DFT results

According to DFT-PBEsol, double perovskite Ba2MnWO6 (remark: not the ground state) has a mass density of 7.497 g/cm^3, a mean NN distance of 2.144 angstrom, an a-axis length of 8.143 angstrom and an average Mn-site bond length (6 nearest neighbors) of 2.137 angstrom. As measured, it has a = 8.187 Å (cubic double perovskite, 2 K, neutron powder diffraction). According to r2SCAN+D3(BJ), Cd1 N3 (P2_1/c) has a mass density of 4.350 g/cm^3, a mean NN distance of 1.471 angstrom, an a-axis length of 3.582 angstrom, a lattice parameter b of 11.13 angstrom, a c of 6.281 angstrom and a conventional-cell β of 109.7 degrees. According to DFT-r2SCAN, Lu1 Mn2 Si2 (I4/mmm) has a mass density of 7.420 g/cm^3, a mean NN distance of 2.491 angstrom, an a-axis length of 3.828 angstrom, a c of 10.42 angstrom and an average Si-site bond length (5 nearest neighbors) of 2.379 angstrom. According to DFT-r2SCAN, Al2 Ir4 Mo1 W1 (P4/mmm) has a mass density of 16.17 g/cm^3, a mean NN distance of 2.626 angstrom, an a-axis length of 4.017 angstrom, a c of 7.018 angstrom and an average Al-site bond length (12 nearest neighbors) of 2.669 angstrom.